Simulation summary

CrSbF10 (P21/c, No. 14) by r2SCAN+U => theoretical least direct gap 1.18 eV
CrGeSbO6 (P42nm) by HSE06 => theoretical least direct gap 3.99 eV, density 6.19 g/cm³, energy above competing phases -1 meV/atom
LiCl (P63mc, No. 186) by HSE06 => theoretical least direct gap 7.40 eV; vs measured: LiCl (Fm-3m): band gap 9.4 eV
NaZn2F6 (P-31m, No. 162) by r²SCAN => theoretical least direct gap 0.26 eV
ordered MgTe0.75Se0.25 (Pmm2, No. 25) by HSE06+D3 => theoretical least direct gap 3.04 eV, theoretical band gap with spin-orbit coupling 2.82 eV, density 3.85 g/cm³, energy above competing phases 83 meV/atom
BaYCuSe3 (Cmcm) by HSE06 => theoretical least direct gap 2.09 eV, theoretical band gap with spin-orbit coupling 1.71 eV
Sr(N3)2 (P21/m, No. 11) by HSE06 => theoretical least direct gap 5.20 eV, theoretical band gap with spin-orbit coupling 5.20 eV
Li2FeScSi4O12 (C2) by r2SCAN+U => theoretical least direct gap 3.22 eV
Sr2P2Se6 (P21/c) by HSE06 => theoretical least direct gap 3.18 eV, theoretical band gap with spin-orbit coupling 3.16 eV
wurtzite AlN by r2SCAN+rVV10 => theoretical least direct gap 4.87 eV; vs measured: band gap 6.1 eV
FeVO4-II by r2SCAN+U => theoretical least direct gap 2.42 eV; vs measured: FeVO4 (phase I, P-1): band gap 2.1 eV
Ga2SnO4 (Ama2, No. 40) by HSE06 => theoretical least direct gap 4.25 eV, density 5.05 g/cm³, energy above competing phases 51 meV/atom
Ge3As2P (C2/m, No. 12) by HSE06 => theoretical least direct gap 1.11 eV, theoretical band gap with spin-orbit coupling 0.98 eV
Ag2HgSnTe2Se2 (C2, No. 5) by r2SCAN+rVV10 => theoretical least direct gap 0.07 eV
TiV3O9 (Cc, No. 9) by r2SCAN+U => theoretical least direct gap 0.54 eV
La4AgO7 (C2/m, No. 12) by HSE06 => theoretical least direct gap 1.50 eV, density 6.83 g/cm³, energy above competing phases 53 meV/atom
MgCdTe2 (P-4m2) by r2SCAN+rVV10 => theoretical least direct gap 2.00 eV
Ag2SnTe2S (Cmc21, No. 36) by HSE06 => theoretical least direct gap 0.64 eV
Sr2Bi2Te5 (P-3m1, No. 164) by HSE06 => theoretical least direct gap 1.08 eV, theoretical band gap with spin-orbit coupling 0.10 eV
Ag2CdSiTe2Se2 (C2, No. 5) by HSE06 => theoretical least direct gap 1.33 eV, theoretical band gap with spin-orbit coupling 1.17 eV
ScInSe2 (R-3m, No. 166) by HSE06 => theoretical least direct gap 1.45 eV, theoretical band gap with spin-orbit coupling 0.45 eV
CrHf2O6 (P-1, No. 2) by r2SCAN+U => theoretical least direct gap 0.30 eV
Zr3WN6 (Ia-3, No. 206) by HSE06 => theoretical least direct gap 1.87 eV
TlMgCl3 (Pnma, No. 62) by HSE06 => theoretical least direct gap 5.30 eV